Simulation summary

DFT-PBEsol run on Pd2GeSi (Pmc21) finished: E_f = -0.55 eV/atom
PET-OMat-S (machine-learned potential) run on ZnSc2Se4 (Fd-3m) finished: E_f = -1.40 eV/atom
PET-OMat-S (machine-learned potential) run on 1T-VS2 (P-3m1), freestanding sheet, 1 ML (remark: doubtful: it includes the strain energy of another functional's geometry) finished: E_f = -0.87 eV/atom
DFT-PBE run on monoclinic LiAg3Br4 (C2/m) finished: E_f = -0.68 eV/atom
DFT-r2SCAN run on MnP-type PtSi finished: E_f = -0.69 eV/atom [measured: formation enthalpy -120 kJ/mol (298.15 K)]
DFT-PBEsol run on orthorhombic BaLaGaO4 (P2_12_12_1) (remark: doubtful: it includes the strain energy of another functional's geometry) finished: E_f = -2.86 eV/atom
r2SCAN+D3(BJ) run on rhombohedral Al2TeSe (R3m), freestanding sheet, 1 ML (remark: doubtful: it includes the strain energy of another functional's geometry) finished: E_f = -0.53 eV/atom
vdW-DF-cx run on monoclinic YCBr (C2/m), freestanding sheet, 1 ML finished: E_f = -1.29 eV/atom
DFT-PBE run on monoclinic Hf2TaNb2CN4 (Cm) finished: E_f = -1.36 eV/atom
PET-OMat-S+D3(BJ) (machine-learned potential) run on orthorhombic Ti4N4Cl3Br (Fmm2), freestanding sheet, 1 ML finished: E_f = -1.64 eV/atom
PET-OMat-S (machine-learned potential) run on orthorhombic Nb3AsP2 (Imm2) finished: E_f = -0.87 eV/atom
DFT (LDA) run on tetragonal BiAsF10 (P4/m) (remark: doubtful: it includes the strain energy of another functional's geometry) finished: E_f = -2.01 eV/atom
DFT-PBEsol run on trigonal Cu2Al3 (P-3m1) finished: E_f = -0.17 eV/atom
DFT-r2SCAN run on BaSr2CdFe2O6 (Cm) (remark: doubtful: it includes the strain energy of another functional's geometry) finished: E_f = -2.14 eV/atom
DFT-PBE run on chalcopyrite-type ZnGeP2 finished: E_f = -0.23 eV/atom [measured: formation enthalpy -96.7 kJ/mol]
PET-OMat-S (machine-learned potential) run on tetragonal CaCoNiAs2 (I-4m2) finished: E_f = -0.61 eV/atom
PET-OMAD-S+D3(BJ) (machine-learned potential) run on 1T-HfSe2 (P-3m1), freestanding sheet, 1 ML finished: E_f = -1.13 eV/atom
SevenNet-0 (machine-learned potential) run on rhombohedral LaAuO2 (R-3m) finished: E_f = -2.23 eV/atom
DFT-PBE run on hexagonal NiCo2SiGe (P-6m2) finished: E_f = -0.26 eV/atom
DFT (LDA) run on tetragonal Ba3GeO5 (I4/mcm) (remark: doubtful: it includes the strain energy of another functional's geometry) finished: E_f = -2.80 eV/atom
PET-OMat-S (machine-learned potential) run on monoclinic CoAl7 (C2/m) finished: E_f = -0.08 eV/atom
PBE+D3(BJ) run on monoclinic BiSb3Se2Te4 (Pm), freestanding sheet, 1 ML finished: E_f = -0.14 eV/atom
DFT-PBEsol run on monoclinic MgSb2O6 (C2/m) finished: E_f = -1.66 eV/atom [measured: MgSb2O6 (bystromite (tetragonal), P42/mnm): formation enthalpy -1743 kJ/mol (powder, 298.15 K, high-temperature oxide melt solution calorimetry)]
PET-OMAD-S (machine-learned potential) run on tetragonal Zn4TeSe2S (P-42m) finished: E_f = -0.61 eV/atom
DFT-r2SCAN run on NaHg2SI (P4/mmm) finished: E_f = -0.53 eV/atom
PBE+D3(BJ) run on In2Ga2As3Sb (R3m) (remark: doubtful: it includes the strain energy of another functional's geometry) finished: E_f = -0.17 eV/atom
DFT-r2SCAN run on monoclinic WMoP2As2 (Cm) finished: E_f = -0.29 eV/atom
PET-OMat-S (machine-learned potential) run on W3TeS5, freestanding sheet finished: E_f = -0.70 eV/atom
PW91 run on tetragonal Ba4HfZrPb2O12 (I4/mmm) finished: E_f = -2.68 eV/atom
DFT (LDA) run on monoclinic ZrTiO4 (C2/m) (remark: doubtful: it includes the strain energy of another functional's geometry) finished: E_f = -3.57 eV/atom [measured: ZrTiO4 (Pbcn): formation enthalpy -3.4964 eV/atom (298 K)]
DFT-PBEsol run on t-ZrO2 finished: E_f = -3.50 eV/atom [measured: ZrO2 (monoclinic, P21/c): formation enthalpy -262.3 kcal/mol (298 K)]
DFT (LDA) run on eta-AuSn4 (Ccce) (remark: doubtful: it includes the strain energy of another functional's geometry) finished: E_f = -0.12 eV/atom [measured: AuSn4 (η, PtSn4 type, Aea2): formation enthalpy -39.5 kJ/mol, or -0.0819 eV/atom]